DFT results

We ran PBEsol on hexagonal InGaO3 (P6_3/mmc) (+1.5% shear, axes [0001] and [11-20]) (remark: without LO-TO splitting) and found that its highest-frequency Γ mode without LO–TO splitting is 650 cm^-1. We ran MACE-MPA-0 (machine-learned potential) on Y3LuB4 (Cm) (+0.8% equibiaxial strain in (001)) (remark: without LO-TO splitting) and found that its highest-frequency Γ mode without LO–TO splitting is 880 cm^-1. When CaCu4In (F-43m) (uniaxial strain ε = -0.75% along [001]) is calculated with HSE06 (remark: without LO-TO splitting), the highest-frequency Γ mode without LO–TO splitting is 235 cm^-1. We ran PET-OMat-S (machine-learned potential) on Sr4AsSbBr2 (P2/m) (remark: without LO-TO splitting) and found that its highest-frequency Γ mode without LO–TO splitting is 152 cm^-1. We ran PBEsol on Rb4Na2AsP (P-6m2) (with the lattice vectors of K4Na2AsP) (remark: without LO-TO splitting) and found that its highest-frequency Γ mode without LO–TO splitting is 181 cm^-1. When H (I4/mmm) is calculated with MACE-MPA-0+D3(BJ) (machine-learned potential) (remark: without LO-TO splitting), the highest-frequency Γ mode without LO–TO splitting is 4361 cm^-1. In the lab, H2 (P63/mmc) shows a highest zone-centre phonon of 4150 cm⁻¹ (coherent Raman spectroscopy of the Q1(0) vibron). When HfRuAl2 (F-43m) is calculated with PBEsol (remark: without LO-TO splitting), the highest-frequency Γ mode without LO–TO splitting is 339 cm^-1. When Ba4PtP (P2/m) (-0.5% equibiaxial strain in (010)) is calculated with MACE-MPA-0 (machine-learned potential) (remark: without LO-TO splitting), the highest-frequency Γ mode without LO–TO splitting is 185 cm^-1. When InAl3AsSb3 (R3m) is calculated with r2SCAN (remark: without LO-TO splitting), the highest-frequency Γ mode without LO–TO splitting is 358 cm^-1. When InAl4P4Sb (R3m) (-1.5% uniaxial strain along [11-20]) is calculated with PBEsol (remark: without LO-TO splitting), the highest-frequency Γ mode without LO–TO splitting is 446 cm^-1. We ran PBEsol on KNaCu2Se2 (P-3m1) (-3% equibiaxial strain in (0001)) (remark: without LO-TO splitting) and found that its highest-frequency Γ mode without LO–TO splitting is 256 cm^-1. We ran HSE06 on Zr2N2Se (P6_3/mmc) (+0.5% equibiaxial strain in (0001)) (remark: without LO-TO splitting) and found that its highest-frequency Γ mode without LO–TO splitting is 672 cm^-1. We ran HSE06 on YTaAs (I4/mmm) (+2.25% equibiaxial strain in (001)) (remark: without LO-TO splitting) and found that its highest-frequency Γ mode without LO–TO splitting is 209 cm^-1. When Fe3SnAl2 (P4/mmm) is calculated with r2SCAN (remark: doubtful: it relaxed to a cell whose proportions differ from the given one's by over 8%; without LO-TO splitting), the highest-frequency Γ mode without LO–TO splitting is 353 cm^-1. When Ga4Al3PAs6 (R3m) (uniaxial strain ε = -1.5% along [0001]) is calculated with r2SCAN (remark: without LO-TO splitting), the highest-frequency Γ mode without LO–TO splitting is 414 cm^-1. We ran HSE06 on tetragonal PtS (-2.4% equibiaxial strain in (110)) (remark: without LO-TO splitting) and found that its highest-frequency Γ mode without LO–TO splitting is 500 cm^-1. When NaGeAs (R3m) is calculated with vdW-DF (remark: without LO-TO splitting), the highest-frequency Γ mode without LO–TO splitting is 250 cm^-1. We ran PET-OMAD-S+D3(BJ) (machine-learned potential) on WAlO4 (C2/m) (-1% equibiaxial strain in (001)) (remark: without LO-TO splitting) and found that its highest-frequency Γ mode without LO–TO splitting is 885 cm^-1. When Mg2PN3 (Cmc21) (-1% uniaxial strain along [001]) is calculated with r²SCAN+D3(BJ) (remark: without LO-TO splitting), the highest-frequency Γ mode without LO–TO splitting is 1014 cm^-1. We ran r2SCAN on Mg4SSe3 (Pm-3m) (-0.8% uniaxial strain along [110]) (remark: without LO-TO splitting) and found that its highest-frequency Γ mode without LO–TO splitting is 243 cm^-1. We ran SevenNet-l3i5 (machine-learned potential) on AgNi3Al4 (Cmmm) (remark: doubtful: it relaxed to a cell whose proportions differ from the given one's by over 8%; without LO-TO splitting) and found that its highest-frequency Γ mode without LO–TO splitting is 332 cm^-1. We ran PET-OMat-S (machine-learned potential) on LaCu2SnGe (I4mm) (remark: without LO-TO splitting) and found that its highest-frequency Γ mode without LO–TO splitting is 204 cm^-1. When C15 NbCo2 (Fd-3m) (+3% [111] uniaxial strain, lateral dimensions fixed) is calculated with PBEsol (remark: without LO-TO splitting), the highest-frequency Γ mode without LO–TO splitting is 348 cm^-1. We ran PBEsol on α-SrSiO3 (+3.6% equibiaxial strain in (001)) (remark: without LO-TO splitting) and found that its highest-frequency Γ mode without LO–TO splitting is 1109 cm^-1.